DFT results

Formula, Symmetry, Theory, Average volume per atom [A^3/atom], experimental value
K2SeS4, No. 18, rev-vdW-DF2, 31.8, -
W2Re3O2N8H5, P1, r2SCAN+rVV10, 9.1, -
indium arsenide (In3As2), No. 164, r2SCAN+rVV10, 27.1, -
Rh5Bi8 intermetallic, No. 10, r2SCAN+rVV10, 23.8, -
Hf4Zr3SbO16, P1, r2SCAN meta-GGA, 11.7, -
Zr5Sc2GeSe14, No. 2, r2SCAN meta-GGA, 26.5, -
lutetium digermanate, No. 4, r2SCAN meta-GGA, 11.0, Lu2Ge2O7 (P41212): volume = 12.43 Å³/atom (diffraction)
Lu7MgW4O24, P1, r2SCAN+U, 11.8, -
cesium gallium telluride (Cs2Ga7Te), No. 166, r2SCAN+rVV10, 29.5, -
magnesium mercury oxide (Mg4Hg2O3), No. 164, r2SCAN meta-GGA, 13.1, -
Nb2CSeS, P321, r2SCAN+rVV10, 17.2, -
ordered Sr0.5Ca0.5O2, No. 5, r2SCAN meta-GGA, 13.8, -
Cd3MgSb8Si2Br16, No. 164, r2SCAN+rVV10, 32.8, -
titanium disulphide, No. 166, r2SCAN+rVV10, 19.3, TiS2 (C2/m): volume = 39.12 Å³/atom (diffraction)
ordered In0.5Ga0.5N, No. 156, r2SCAN meta-GGA, 13.4, -
TaW3B4, Pm, DFT (PBEsol), 10.5, -
zirconium triselenide, No. 11, optB86b-vdW, 23.8, volume = 23.89 Å³/atom (diffraction)
calcium yttrium germanide (Ca5YGe3), No. 66, r2SCAN meta-GGA, 30.0, -
dibarium silicate, No. 173, r2SCAN meta-GGA, 16.3, Ba2SiO4 (Pnma): volume = 15.84 Å³/atom (diffraction)
Mg5In2, Ibam, r2SCAN+rVV10, 22.7, -
platinum copper boride (Pt3Cu2B), No. 212, r2SCAN meta-GGA, 12.9, -
Be2SiS2Br4, No. 43, r2SCAN meta-GGA, 23.9, -
ditantalum carbide, No. 186, r2SCAN meta-GGA, 13.8, "Ta2C (P-3m1): volume = 13.77 Å³/atom (293 K, diffraction)"
sodium vanadium trioxide, No. 160, r2SCAN+U, 10.9, NaVO3 (Cc): volume = 13.74 Å³/atom (diffraction)